Calculated properties

Cs2BaCaZnSe4 (Cm) by PET-OMAD-S (machine-learned potential) → formation energy -1.4 eV per atom
ZnLuNO (Pmma) by DFT (PBEsol) → bulk modulus 143 GPa
C2 Ge1 Hf4 P1 (P-6m2) by r2SCAN meta-GGA → formation energy -1.1 eV per atom
Ag1 Au1 Te2 (P3m1) by DFT-LDA → volume 29 Å³ per atom
Bi1 Ga4 Sb3 (I4mm) by r2SCAN+D3(BJ) (remark: doubtful: it relaxed to a cell whose proportions differ from the given one's by over 8%) → elastic constant C33 27.41 GPa, elastic constant C44 5.47 GPa, Poisson's ratio (Hill average) 0.364, longitudinal speed of sound in a polycrystal 2.562 km/s, transverse speed of sound in a polycrystal 1.185 km/s, elastic Debye temperature 133.8 K
H1 Si1 (R-3m) by PBEsol on HSE06 bands with spin–orbit coupling → electron mobility at 300 K (mean over directions) 142.4 cm²/(V s), electron mobility at 300 K (in the basal plane) 199.2 cm²/(V s), electron mobility at 300 K (along c) 28.68 cm²/(V s), hole mobility at 300 K (mean over directions) 128.7 cm²/(V s), hole mobility at 300 K (in the basal plane) 192.8 cm²/(V s), hole mobility at 300 K (along c) 0.266 cm²/(V s)
W (Pm-3n), -1.5% biaxial strain in the (001) plane by PET-OMat-S (machine-learned potential) (remark: without LO-TO splitting) → highest zone-center phonon 254 cm⁻¹
Al1 Mo5 (Cmmm) by HSE06 hybrid DFT → density of states within about 0.2 eV of the Fermi level 0.751 states/eV per atom, shear modulus (Hill average) 87.51 GPa, Young's modulus (Hill average) 235.4 GPa, Poisson's ratio (Hill average) 0.345, longitudinal speed of sound in a polycrystal 6.334 km/s, transverse speed of sound in a polycrystal 3.081 km/s
Ru5Cu3 (Amm2) by DFT-LDA (remark: doubtful: it includes the strain energy of another functional's geometry) → formation energy 0.3 eV per atom
ZnAl2O4 spinel (Fd-3m), uniaxial strain ε = -1.5% along [111] by HSE06 hybrid DFT → calculated band gap 6.0 eV
Fe2 La1 P1 Si1 (I4mm) by DFT (PBEsol) → elastic constant C33 139.9 GPa, elastic constant C44 109.0 GPa, Poisson's ratio (Hill average) 0.218, longitudinal speed of sound in a polycrystal 6.124 km/s, transverse speed of sound in a polycrystal 3.679 km/s, elastic Debye temperature 488.1 K
SrCa3Sn2O8 (Pm) by HSE06 hybrid DFT → volume 13 Å³ per atom
Be1 Mg1 Se4 Zn2 (R3m) by PET-OMAD-S (machine-learned potential) → elastic constant C44 21.60 GPa, Poisson's ratio (Hill average) 0.312, longitudinal speed of sound in a polycrystal 4.537 km/s, transverse speed of sound in a polycrystal 2.372 km/s, elastic Debye temperature 282.6 K
In1 V3 (Pm-3n) by DFT-LDA (remark: doubtful) → volume 14 Å³ per atom
Ag1 Au1 Br4 (C2/c) by r2SCANh → calculated band gap 1.1 eV
Ba1 Hf2 La1 O6 (P4/mmm) by HSE06 hybrid DFT → density of states within about 0.2 eV of the Fermi level 0.278 states/eV per atom
Mo3 Pt1 S7 Te1 (P3m1) by LDA (VWN) → density of states within about 0.4 eV of the Fermi level 0.270 states/eV per atom
VZrPtS6 (P3m1) by rVV10 → magnetic moment 0.1 μB per atom
Al1 Nb1 O4 (P2_12_12) by DFT (PBEsol) → transverse speed of sound in a polycrystal 4.542 km/s, elastic Debye temperature 696.8 K
Co1 Ir1 V1 (P6_3/mmc), under biaxial strain of +1.5% in the (0001) plane by r2SCAN meta-GGA → strain normal to the (0001) plane -0.787 %
Ag1 Br1 I5 Na2 Y1 (P1) by r2SCAN meta-GGA → formation energy -1.5 eV per atom
As2 Ga4 In1 Sb3 (Imm2), under biaxial strain of +1% in the (001) plane by MACE-MPA-0+D3(BJ) (machine-learned potential) (remark: without LO-TO splitting) → highest zone-center phonon 236 cm⁻¹
Al1 B3 N4 (Cm), uniaxially strained by +1.6% along [100], zero transverse strain by r2SCAN+rVV10 → mean distance to the nearest neighbour 1.513 Å, shortest distance from B to its first shell of neighbours 1.466 Å, longest distance from B to its first shell of neighbours 1.475 Å
Al1 Pd2 Y1 (P6_3/mmc), sheared by +3.38% between the [11-20] and [1-100] axes by OFR2 → density of states within about 0.2 eV of the Fermi level 0.566 states/eV per atom, energy relative to the unstrained cell 2.354 meV/atom, shear stress 1.263 GPa
ordered Sn0.5Ge0.5Se2 (C2/m), under biaxial strain of +0.75% in the (100) plane by optB88-vdW → volume 26 Å³ per atom
Al3 In1 N6 Sc2 (P-3m1) by HSE06 hybrid DFT → bulk modulus 238 GPa
Al4 As4 Ca1 Se1 (R3m) by DFT (PBEsol) → electron effective mass 0.12 electron masses
Hg3 Mg2 S4 Se1 (R3m) by PET-OMAD-S (machine-learned potential) → bulk modulus 55 GPa
Zn2Sb (P63/mmc) by DFT-LDA → volume 19 Å³ per atom
K2ZnSe2 (Ibam) by AM05 → formation energy -1.0 eV per atom
O7 Sr2 Ta2 (Cmcm), at a pressure of 10 GPa by SevenNet-0+D3(BJ) (machine-learned potential) → volume 13 Å³ per atom; vs experimental value: O7 Sr2 Ta2 (Cmc21) at ambient pressure: volume = 13.84 Å³/atom (diffraction)
Cu2 Ir1 Rh1 (P4mm) by DFT (PBEsol) → phonon-limited resistivity at 300 K 15 μΩ cm